Computed values

As measured, MgZnO2 (alloy, P63mc) has a band gap of 4.5 eV (film). DFT-LDA gives MgZnO2 (magnesium zinc oxide) (R3m) (+1% biaxial strain parallel to (0001)) a calculated smallest direct gap of 1.727 eV.
PET-OMat-S (machine-learned potential) gives LuNi2Si2 (lutetium nickel silicide) (I4/mmm) (+2% [100] uniaxial strain, lateral dimensions fixed) a lowest optical phonon at the zone centre (negative if imaginary) of 127.6 cm⁻¹.
r2SCAN meta-GGA gives Ga3AlNAs3 (Pm) (+0.5% biaxial strain parallel to (001)) a volume of 19.3 Å³ per atom.
DFT (PBEsol) predicts that MnFe2Al3 (P4/mmm) has a magnetic moment of 0.52 μB per atom.
DFT (PBEsol) gives Ba6ZrTe3Se5 (Fmm2) a bulk modulus of 34 GPa.
r2SCAN meta-GGA predicts that Sr2NiO2F2 (I4/mmm) has a calculated band gap of 0.00 eV.
PET-OMat-S (machine-learned potential) predicts that Al4PAs2Sb (P-42m) (-1.2% uniaxial deformation along [110]) has a volume of 24.2 Å³ per atom.
r2SCAN meta-GGA gives PbN3Cl (P21/m) (+2.4% uniaxial strain along [001]) (remark: without LO-TO splitting) a highest zone-center phonon of 2096 cm⁻¹.
Experimentally, Li (Im-3m) has a volume of 21.61 Å³/atom (293 K, diffraction). AM05 gives bcc Li a volume of 20.7 Å³ per atom.
DFT-LDA predicts that CrAl4 intermetallic (Im-3m) has a volume of 17.6 Å³ per atom.
r2SCAN meta-GGA gives SrRuGa (P4/nmm) a formation energy of -0.32 eV per atom.
DFT (PBEsol) predicts that MgCdAs4 (magnesium cadmium arsenide) (P222_1) (2/2 superlattice) has an electron effective mass of 0.24 electron masses.